Task: estimate the PBE result for PtPd3CuAl3 (space group No. 99) (-2.4% biaxial strain in the (100) plane).
Answer: N(E) within ~0.2 eV of E_F 0.377 states/eV per atom and average in-plane stress (tensile positive) -0.467 GPa

Q: What does PBE give for Mg2TiGeSe6 (space group No. 146) (remark: doubtful)?
A: The N(E) within ~0.2 eV of E_F is 0.088 states/eV per atom.

Q: What does PBE give for PbGeAs2 (space group No. 160)?
A: The N(E) within ~0.2 eV of E_F is 0.152 states/eV per atom and the Fermi-surface average of v_F is 3.316 10⁵ m/s.

Q: What does LDA give for Ni2In3 (space group No. 164) (+1% biaxial strain in the (11-20) plane)?
A: The N(E) within ~0.2 eV of E_F is 0.321 states/eV per atom and the average in-plane stress (tensile positive) is 1.992 GPa.

Q: What does PBE give for IrCuAl2 (space group No. 67) (+1.2% biaxial strain in the (010) plane)?
A: The N(E) within ~0.2 eV of E_F is 0.086 states/eV per atom.

Task: estimate the PW91 result for rutile TaO2 (space group P42/mnm).
Answer: N(E) within ~0.2 eV of E_F 0.395 states/eV per atom

Q: What does PBE+D3+U give for CuSbCl2I2 (space group No. 156) (at 1 GPa)?
A: The N(E) within ~0.2 eV of E_F is 0.378 states/eV per atom.

Task: estimate the revTPSS result for Ga3PAsSb (space group No. 156) (remark: doubtful).
Answer: N(E) within ~0.2 eV of E_F 0.024 states/eV per atom

Q: What does PBE give for Fe3CoPt2 (space group No. 156)?
A: The N(E) within ~0.2 eV of E_F is 1.159 states/eV per atom, the spin polarisation near the Fermi level is -50.35 % and the maximum local spin moment is 2.748 μB.

Experiment gives MnAl (τ, P4/mmm) an ordered moment of 1.94 μB (for Mn).
Task: estimate the r2SCAN result for MnAl (space group Pm-3m).
Answer: N(E) within ~0.2 eV of E_F 0.503 states/eV per atom, Fermi-surface average of v_F 5.535 10⁵ m/s, spin polarisation near the Fermi level -41.81 % and maximum local spin moment 3.336 μB

Q: What does PBE give for Pb2NbSnS6 (space group No. 123)?
A: The N(E) within ~0.2 eV of E_F is 0.197 states/eV per atom.

Q: What does BLYP give for hexagonal close-packed Ru?
A: The N(E) within ~0.2 eV of E_F is 0.899 states/eV per atom and the Fermi-surface average of v_F is 6.339 10⁵ m/s.

Q: What does PBE give for TiW (space group No. 59)?
A: The N(E) within ~0.2 eV of E_F is 1.272 states/eV per atom.

Q: What does LDA give for Tl4C2Ge (space group No. 160)?
A: The N(E) within ~0.2 eV of E_F is 0.392 states/eV per atom.

Task: estimate the PBEsol result for CaFe2HfO6 (space group No. 155) (at 3 GPa).
Answer: N(E) within ~0.2 eV of E_F 0.511 states/eV per atom, spin polarisation near the Fermi level -58.62 % and maximum local spin moment 2.447 μB

Q: What does PBEsol give for VCoNiSi6 (space group No. 107)?
A: The N(E) within ~0.2 eV of E_F is 0.304 states/eV per atom.

Q: What does rev-vdW-DF2 give for NbMoRu6 (space group No. 123)?
A: The N(E) within ~0.2 eV of E_F is 1.047 states/eV per atom.

Task: estimate the r2SCAN+rVV10 result for 1T-PtTe2.
Answer: N(E) within ~0.2 eV of E_F 0.403 states/eV per atom

Task: estimate the PBEsol result for HfNb4C2N3 (space group No. 160) (-0.8% biaxial strain in the (0001) plane).
Answer: N(E) within ~0.2 eV of E_F 0.316 states/eV per atom, energy relative to the unstrained structure 2.368 meV per atom and average in-plane stress (tensile positive) -4.341 GPa

When unstrained CaMnBi2 (P4/nmm) is measured, the ordered moment is 3.73 μB (for Mn, 10 K, neutron powder diffraction).
Q: What does LDA give for CaMnBi2 (space group No. 129) (+3.6% biaxial strain in the (100) plane)?
A: The N(E) within ~0.2 eV of E_F is 0.299 states/eV per atom and the maximum local spin moment is 4.189 μB.

Task: estimate the vdW-DF2 result for WReSe2Te2 (space group No. 156).
Answer: N(E) within ~0.2 eV of E_F 0.637 states/eV per atom

Task: estimate the PBEsol result for AgIn (space group No. 187).
Answer: N(E) within ~0.2 eV of E_F 0.281 states/eV per atom and Fermi-surface average of v_F 11.32 10⁵ m/s

Q: What does PW91 give for RuIr (space group No. 123)?
A: The N(E) within ~0.2 eV of E_F is 0.949 states/eV per atom and the Fermi-surface average of v_F is 6.783 10⁵ m/s.

Task: estimate the PBE result for CoPd3GeSi3 (space group No. 6) (+2% biaxial strain in the (001) plane, other dimensions held).
Answer: N(E) within ~0.2 eV of E_F 0.319 states/eV per atom, energy relative to the unstrained structure 11.54 meV per atom and average in-plane stress (tensile positive) 5.945 GPa